DFT results

At the MACE-MPA-0 (machine-learned potential) level, cubic CsNb2N6 (Fd-3m) (at 7.5 GPa) shows a mean atomic volume of 17 Å³ per atom.

At the GGA-PBE level, rhombohedral InGaSc2N4 (R3m) (-1.5% biaxial strain in the (0001) plane) shows a length of lattice vector a of 3.385 angstrom, a c-axis lattice parameter of 33.88 angstrom, a calculated density of 4.898 g/cm^3, an avg. NN distance rNN of 2.051 angstrom, a distance from gallium to the closest atom in its first coordination shell of 1.948 angstrom and a longest Ga–neighbour distance in the first coordination sphere of 2.050 angstrom.

According to DFT-LDA, Ni2Al (P-3m1) has a DOS near EF (about ±0.2 eV) of 0.558 states/eV per atom.

At the GGA-PBEsol level, trigonal HfNb2N3 (P-3m1) (on the lattice of TiNb2N3) shows a DOS near EF (about ±0.2 eV) of 0.404 states/eV per atom.

Experimentally, In0.5Ga0.5N (alloy, wurtzite, P63mc) has a band gap of 1.75 eV (film, 295 K, optical absorption). At the WC level, rhombohedral InGaN2 (R-3m) shows a theoretical lowest direct band-gap energy E_dir of 0.257 eV.

According to GGA-PBEsol, orthorhombic MoCrO6 (Amm2) (+0.75% biaxial strain in the (001) plane) has a mean atomic volume of 14 Å³ per atom.

At the r²SCAN level, ZrTi3N4 (Cmmm) shows a length of lattice vector a of 6.133 angstrom, a lattice parameter b of 8.670 angstrom, a c-axis lattice parameter of 3.071 angstrom, a calculated density of 5.915 g/cm^3, an avg. NN distance rNN of 2.143 angstrom and a distance from titanium to the closest atom in its first coordination shell of 2.117 angstrom.

According to DFT-LDA, tetragonal Hf2Pd (I4/mmm) has a DOS near EF (about ±0.2 eV) of 0.566 states/eV per atom and an avg. Fermi velocity vF of 5.049 10⁵ m/s.